DFT results

Zr₂GeC MAX phase (under biaxial strain of +0.75% in the (0001) plane) was studied in PBEsol, where its volume equals 16 Å³ per atom.
Co₄Fe₃Ni (space group P-4m2) (pressure: 12 GPa) was studied in PBEsol, where its density of states within about 0.2 eV of the Fermi level equals 1.162 states/eV per atom, its spin polarisation near the Fermi level equals -34.48 %, its largest spin moment on one atom equals 2.396 μB and its orbital moment of the most magnetic element equals 0.048 μB.
β-iron monoboride (space group Pnma) was studied in rev-vdW-DF2, where its net magnetic moment equals 0.6 μB per atom. In the lab, it shows a saturation moment per atom of 0.56 μB (FeB type, bulk magnetic measurements).
Within WC, La₄CuO₇ (space group C2/m) (uniaxial strain ∥ [100]: +0.8%) is found to have a calculated band gap of 0.0 eV.
NbAg₃ (space group P4/nmm) (uniaxial strain ∥ [001]: -1%) was studied in PBEsol, where its volume equals 17 Å³ per atom.
Mg₂HfPb (space group P4/mmm) was studied in HSE06, where its formation energy equals 0.0 eV per atom.
Within HSE06, rhombohedral BiAlO3 (space group R3c) (-1% biaxial strain in the (11-20) plane) is found to have a calculated smallest direct gap of 4.069 eV.
Within HSE06, HfV₂WO₁₀ (space group P4) (pressure: 10 GPa) is found to have a calculated smallest direct gap of 2.534 eV and a median energy of the optical transitions of 7.834 eV.
Within r2SCAN, LuPo (space group Fm-3m) (remark: doubtful) is found to have a density of 10.65 g/cm³, a mean distance to the nearest neighbour of 3.104 Å, a lattice constant a of 6.209 Å and a mean distance from the Lu site to its 6 nearest neighbours of 3.104 Å. Experiment gives LuPo (Fm-3m) a = 6.159 Å (NaCl type, 298 K).
MgHf₂O₅ (space group Cmcm) was studied in MS2, where its calculated band gap equals 5.2 eV.
Within MS0, silver bismuth telluride (space group P4/mmm) is found to have a volume of 29 Å³ per atom. In experiments on AgBiTe2 (P-3m1), the volume is 29.89 Å³/atom (diffraction).
Within PBEsol+DMFT, Nb2AgCo3 (space group R-3m) is found to have a calculated band gap of 0.0 eV.
Within LDA, Tl₃TeO₃F₃ (space group R3) is found to have a formation energy of -1.5 eV per atom.
HgO (space group P3221) (+1% uniaxial strain along [11-20]) was studied in rev-vdW-DF2, where its energy relative to the unstrained cell equals 0.121 meV/atom and its uniaxial stress, positive in tension equals 0.389 GPa.
Within PBEsol, NiLi₂Mn₂O₆ (space group R3) (remark: doubtful) is found to have a mean electron effective mass of 3.84 electron masses.
Within HSE06+D3(BJ), InSbSe₄ (space group P-1) is found to have a calculated band gap of 0.0 eV.
Nb2RuIrO8 (space group Imm2) (+1.5% biaxial strain in the (001) plane, other dimensions held) was studied in MACE-MPA-0 (machine-learned potential), where its energy relative to the unstrained cell equals 8.090 meV/atom and its mean in-plane stress, positive in tension equals 7.151 GPa.
Within HSE06, MgIrLi₂ (space group I4/mmm) (remark: doubtful) is found to have a density of states within about 0.2 eV of the Fermi level of 0.305 states/eV per atom and a mean Fermi velocity of 8.572 10⁵ m/s.
Within EAM (force field), PtPd₃Ni₄ (space group I4/mmm) (under biaxial strain of -1.5% in the (001) plane) is found to have an energy relative to the unstrained cell of 2.416 meV/atom and a mean in-plane stress, positive in tension of -2.126 GPa.
Within SevenNet-l3i5 (machine-learned potential), Nb₂SbO₇F (space group Cmmm) is found to have a lowest optical phonon at the zone centre (negative if imaginary) of -189.7 cm⁻¹.
Within PBEsol+DMFT, Fe₃PtPdNi₇ (space group Pmmm) is found to have a largest lasting moment of a d shell in the paramagnet of 2.642 μB and a largest instantaneous moment of a d shell of 2.833 μB.
HgZn₃S₃Se (space group P3m1) was studied in PBEsol, where its elastic constant C44 equals 21.59 GPa, its Poisson's ratio (Hill average) equals 0.331, its longitudinal speed of sound in a polycrystal equals 4.303 km/s, its transverse speed of sound in a polycrystal equals 2.165 km/s and its elastic Debye temperature equals 260.4 K.
Within PBEsol, AlIn₂N₃ (space group Cmc2₁) is found to have a volume of 14 Å³ per atom.
La2SnO (space group P4/nmm) was studied in PBEsol, where its lattice constant a equals 4.711 Å, its lattice constant c equals 9.234 Å, its density equals 6.686 g/cm³ and its mean distance to the nearest neighbour equals 2.634 Å.